First-principles data

Q: What does HSE06 give for Cs4RbNaAs2 [P-6m2]?
A: The computed energy gap is 0.42 eV.

Task: estimate the r2SCAN result for cubic MgZrPtZn [F-43m].
Answer: electronic density of states N(E<sub>F</sub>) with SO coupling 0.45 per eV per atom and E<sub>coh</sub> (SOC) 4.19 eV per atom

Q: What does HSE06 give for orthorhombic SrInAlS<sub>4</sub> [Cmcm]?
A: The computed energy gap is 2.59 eV.

Q: What does r2SCAN give for La4Ag3Sn [I4/mmm]?
A: The magnetic ordering (Curie) temperature is 33 K, the mean-field ordering temperature is 42 K, the asymptotic Curie temperature is 42 K and the bandwidth of the spin-wave dispersion is 216 meV.

Q: What does r2SCAN give for triclinic Na<sub>6</sub>GaP<sub>3</sub> [P-1]?
A: The Ga–P nearest-neighbor distance is 2.32 Å and the Na–P nearest-neighbor distance is 2.86 Å.

Q: What does r2SCAN+rVV10 give for orthorhombic SrPrCuSe<sub>3</sub> [Pnma] (remark: 4f levels left out)?
A: The computed minimum direct band gap is 1.22 eV.

Task: estimate the r2SCAN result for hexagonal Sc<sub>2</sub>BiP [P6<sub>3</sub>/mmc].
Answer: Sc–P nearest-neighbor distance 2.68 Å and Sc–Bi nearest-neighbor distance 3.00 Å

Q: What does r2SCAN give for monoclinic Na<sub>3</sub>ScF<sub>7</sub> [Cm]?
A: The net magnetization is 0.09 Bohr magnetons per atom.

Q: What does r2SCAN give for monoclinic Sr<sub>2</sub>Cu<sub>2</sub>ZrSe<sub>5</sub> [C2/m]?
A: The G is 27.4 GPa, the modulus of elasticity in tension is 69.9 GPa, the Poisson ratio is 0.28, the theoretical density is 5.58 g/cm^3, the bulk modulus is 51.5 GPa and the universal anisotropy is 0.62.

Q: What does r2SCAN give for ScPt2Ge [Cmcm]?
A: The V/N is 16.6 A^3/atom.

Task: estimate the GW (G0W0 from r2SCAN) result for defect chalcopyrite zinc aluminum selenide.
Answer: computed energy gap 3.92 eV
Measurements on it find a band gap of 3.52 eV (13 K, optical energy gap).

Task: estimate the r2SCAN+U result for In2UBr6 [P21/c].
Answer: average partial charge on indium by Bader partitioning 0.77 e, average partial charge on uranium by Bader partitioning 2.24 e and average partial charge on bromine by Bader partitioning -0.63 e

Q: What does r2SCAN give for hexagonal CaRu<sub>2</sub>Ga<sub>3</sub> [P6/mmm]?
A: The position of the reflectivity dip is 600 nm and the reflectivity at the dip wavelength is 38 %.

Task: estimate the r2SCAN+rVV10 result for monoclinic SrCaNi [P2<sub>1</sub>/m].
Answer: V/N 32.0 A^3/atom

Task: estimate the r2SCAN result for monoclinic SrCaSn [P2<sub>1</sub>/m].
Answer: incompressibility 32 GPa

Task: estimate the r2SCAN+U+rVV10 result for monoclinic Co(H<sub>2</sub>PO<sub>4</sub>)<sub>2</sub>·2H<sub>2</sub>O [P2<sub>1</sub>/c].
Answer: largest magnetic moment from the spin density integrated over an atomic sphere 2.66 μB, splitting between spin-up and spin-down bands averaged over the top 1 eV of filled states 0.008 eV, average spin splitting within 1 eV above the conduction band minimum 0.00 eV and energy change from the most favourable altermagnetic order to the most favourable competing order -0.1 meV per magnetic atom

Q: What does r2SCAN give for monoclinic SrNiSi [P2<sub>1</sub>/c]?
A: The incompressibility is 53 GPa.

Q: What does r2SCAN give for cubic Nb<sub>6</sub>WRh [Pm-3]?
A: The unscreened Drude plasma frequency ħω_p is 3.91 eV, the lowest plasmon energy is 10.43 eV, the −ε<sub>1</sub>/ε<sub>2</sub> at 633 nm is 0.22, the percentage of solar radiation absorbed by an opaque slab is 32 %, the T<sub>lum</sub> (film thickness 10 nm) is 13 % and the avg. Im ε<sub>inter</sub> for λ from 800 to 2500 nm is 69.

Q: What does r2SCAN+U give for cubic Cr<sub>3</sub>B<sub>7</sub>O<sub>13</sub>Br boracite?
A: The size of the Br NMR quadrupolar coupling C<sub>Q</sub> is 0.256 MHz and the highest Br NQR frequency is 0.128 MHz.

Task: estimate the r2SCAN result for orthorhombic NbRu<sub>6</sub>Al<sub>5</sub> [Immm].
Answer: formation enthalpy -0.73 eV per atom

Q: What does r2SCAN give for Zn6Ga8Al [P-31m]?
A: The partial DOS of Zn 3d states at E<sub>F</sub> per eV and Zn atom is 0.014, the partial DOS of Ga 4s states at E<sub>F</sub> per eV and Ga atom is 0.10, the partial DOS of Ga 4p states at E<sub>F</sub> per eV and Ga atom is 0.33 and the partial DOS of Al 3p states at E<sub>F</sub> per eV and Al atom is 0.30.

Q: What does r2SCAN give for RhAuZn2 [P4/mmm]?
A: The Rh–Zn nearest-neighbor distance is 2.60 Å and the Au–Zn nearest-neighbor distance is 2.72 Å.

Task: estimate the r2SCAN shifted to the HSE06 gap result for monoclinic AsPO<sub>5</sub> [C2/c].
Answer: threshold energy for direct absorption of 1 per micrometer 5.21 eV, computed energy difference ΔE (absorption onset minus band gap) 0.41 eV, threshold energy for direct absorption of 10 per micrometer 5.70 eV, absorption coefficient at 589 nm from direct transitions 0.00 per μm and ideal solar cell efficiency η (thickness L = 0.5 μm, direct absorption) 0.0 %

Task: estimate the r2SCAN result for tetragonal Y<sub>5</sub>PdCu<sub>4</sub> [P4/mmm].
Answer: resistivity–mean free path product along the worst axis 21.8 ×10⁻¹⁶ Ω m²